1. (11-20)-oriented Ga3AlPAs3 surface (space group R3m), 6.0 Å film: PBEsol surface energy per unit area 0.80 J/m²
2. ScGaBiAlO6 (space group R3): PBE crystal density 6.591 g/cm³, average nearest-neighbor distance 1.997 angstrom, cell length a 5.350 angstrom, cell length c 13.62 angstrom, average distance from Ga to its 6 nearest neighbors 2.034 angstrom, average distance from Bi to its 6 nearest neighbors 2.389 angstrom
3. (111)-oriented iron surface (space group Im-3m), 12.7 Å film: WC (remark: doubtful: it includes the strain energy of another functional's geometry) surface energy per unit area 3.28 J/m²; vs measured: Fe (Im-3m): mean surface energy 1.95 J/m²
4. Fe2Ni (space group Immm), (010) surface, 6.8 Å film: r2SCAN magnetic moment 2.16 Bohr magnetons per atom
5. 3R-TaS2 (space group R3m), sheet, 2 layers: MS2 E_vac − EF 6.12 eV; vs measured: TaS2 (P63/mmc): work function 5.6 eV
6. ordered AlAs0.25P0.75 (space group P-43m): GFN1-xTB (tight binding) incompressibility 70 GPa
7. (11-20)-oriented ordered In0.5Al0.5N surface (space group R-3m), 6.2 Å film: LDA calculated bandgap 0.00 eV; vs measured: In0.5Al0.5N (alloy, wurtzite, P63mc): optical gap 2.56 eV (film, sputtered on sapphire, degenerate n-type 10^20-10^21 cm-3, Burstein-Moss shifted)
8. orthorhombic Sb2Se3 (space group Pnma), sheet, 1 layer: PBE0@PBE calculated bandgap 2.01 eV; vs measured: bulk Sb2Se3 (Pnma): band gap 1.2 eV (300 K)